- trigonal Cd$_5$ZnSe$_2$Te$_4$ in P3m1: PET-OMAD-S (machine-learned potential) lowest zone-centre optic mode frequency (negative when imaginary) 18.28 cm⁻¹
- monoclinic In$_4$Al$_2$NSb$_2$As$_3$ in Pm: HSEsol cell volume per atom 25.3 A^3/atom
- Mn2Ge in P63/mmc, -1% biaxial strain in the (0001) plane: HSE06 (remark: doubtful) lowest zone-centre optic mode frequency (negative when imaginary) 79.90 cm⁻¹
- zinc-blende cadmium oxide: r²SCAN cell volume per atom 16.5 A^3/atom; vs observed: CdO (Fm-3m): volume 12.95 Å³/atom (diffraction)
- monoclinic NaCd$_2$GaSe$_3$S in Cm: PBEsol E$_{form}$ -0.71 eV atom⁻¹
- Y3LuO6 in P3m1: LAK (remark: doubtful: it includes the strain energy of another functional's geometry) E$_{form}$ -3.85 eV atom⁻¹
- tetragonal BaMgPtGe$_2$ in I$\bar{4}$m2: HSE06 (remark: without LO-TO splitting) top zone-centre optical mode 274 cm⁻¹
- tetragonal Hf$_2$CuH$_2$ in I4/mmm: HSE06 (remark: doubtful: it relaxed to a cell whose proportions differ from the given one's by over 8%) incompressibility 143 GPa
- triclinic Ag$_2$GaBSeS$_3$ in P1: HSE06 m$_e$* 0.20 m0
- tetragonal CsRbTe in P4$_2$/mmc: PET-OMAD-S (machine-learned potential) shear modulus (VRH average) 4.46 GPa, Hill-averaged Young's modulus 11.86 GPa, energy relative to the P4/nmm phase 6.84 meV/atom, Poisson's ratio ν$_H$ in the Hill approximation 0.329, longitudinal acoustic velocity (polycrystalline average) 2.209 km/s, shear sound speed (polycrystalline) 1.117 km/s
- cubic Au$_2$In in Fd$\bar{3}$m: PBEsol incompressibility 111 GPa
- tetragonal Ta$_2$RuNiSn$_2$ in I$\bar{4}$2d: r²SCAN+rVV10 directionally averaged hole effective mass (harmonic mean) 0.540 m0
- HgPb2I4 in C2/m: HSE06 (remark: doubtful: it includes the strain energy of another functional's geometry) E$_{form}$ -0.67 eV atom⁻¹
- trigonal TiVCSi in P$\bar{3}$m1: rVV10 density of states within about 0.2 eV of the Fermi energy 0.454 states/eV per atom
- phase III potassium nitrate, (10$\bar{1}$0) biaxial strain, ε = +0.5%: PBEsol lowest zone-centre optic mode frequency (negative when imaginary) 91.24 cm⁻¹
- rock-salt hafnium nitride, (111) in-plane biaxial strain of +2%, no out-of-plane cell relaxation: PBEsol bulk resistivity × MFP, basal plane 6.684 10⁻¹⁶ Ω m², ρλ figure of merit for c-axis transport 6.954 10⁻¹⁶ Ω m², strain energy 17.84 meV/atom, mean biaxial stress (tension positive) 11.93 GPa
- trigonal AgIr$_2$Sn$_2$ in P$\bar{3}$m1: SOGGA11 density of states within about 0.2 eV of the Fermi energy 0.494 states/eV per atom, Drude plasma energy ħω_p averaged over directions 5.694 eV, in-plane Drude plasma frequency 6.298 eV, Drude plasma energy ħω_p along the c axis 4.235 eV, mean ρ$_0$ × λ over crystal directions 11.02 10⁻¹⁶ Ω m², bulk resistivity × MFP, basal plane 8.942 10⁻¹⁶ Ω m²
- orthorhombic Al$_5$PAsSb$_3$ in Imm2, under 1 GPa: HSE06 lattice parameter a 4.178 Å, cell length b 4.180 Å, cell length c 29.40 Å, ρ$_{calc}$ 3.921 g/cm^3, mean nearest-neighbor separation 2.538 Å
- rhombohedral In$_3$Al$_2$P$_2$As$_3$ in R3m, (0001) biaxial strain, ε = +1%: B3LYP computed E$_g$ (direct) 1.168 eV, strain energy 2.200 meV/atom, mean biaxial stress (tension positive) 1.325 GPa
- chalcopyrite AgTlSe$_2$: PET-MAD-S 1.6 (machine-learned potential) incompressibility 47 GPa
- rhombohedral Ti$_2$IrNi$_3$ in R$\bar{3}$m: PBEsol density of states within about 0.2 eV of the Fermi energy 1.248 states/eV per atom, shear modulus (VRH average) 103.7 GPa, Hill-averaged Young's modulus 269.5 GPa, C$_{11}$ 369.0 GPa, C$_{12}$ 148.7 GPa, C$_{13}$ 156.4 GPa
- tetragonal Ti$_2$NiAu in P4mm, (100) biaxial strain, ε = +1.2%: HSEsol cell volume per atom 14.7 A^3/atom
- hexagonal MoRuGe in P$\bar{6}$m2: PET-MAD-S 1.6 (machine-learned potential) lowest zone-centre optic mode frequency (negative when imaginary) 94.10 cm⁻¹
- cubic TiIrP in F$\bar{4}$3m, under 2 GPa: PBEsol cell volume per atom 15.6 A^3/atom
- monoclinic Sc$_3$Co$_6$ZnIn$_2$ in C2/m: HSE06 density of states within about 0.4 eV of the Fermi energy 0.292 states/eV per atom
- Rh3Ag in Cmmm: r²SCAN+D3(BJ) density of states within about 0.2 eV of the Fermi energy 1.573 states/eV per atom, ⟨v$_F$⟩ 3.250 10⁵ m/s
- CoNi2Ga in P4/mmm: TM net spin moment 0.52 μB per atom
- tetragonal AuAgSn in P4/nmm: PBEsol E$_{form}$ -0.13 eV atom⁻¹
- trigonal Mg$_3$Hg$_3$Se$_5$Te in P3m1: PBEsol incompressibility 47 GPa
- CdZn6Se7 in R3m: MACE-MPA-0 (machine-learned potential) lowest zone-centre optic mode frequency (negative when imaginary) 24.33 cm⁻¹
- orthorhombic LiNO2 in No. 44: AM05 cell volume per atom 10.4 A^3/atom
- orthorhombic magnesium silicon arsenide in Pna2$_1$: PBEsol m$_e$* 0.38 m0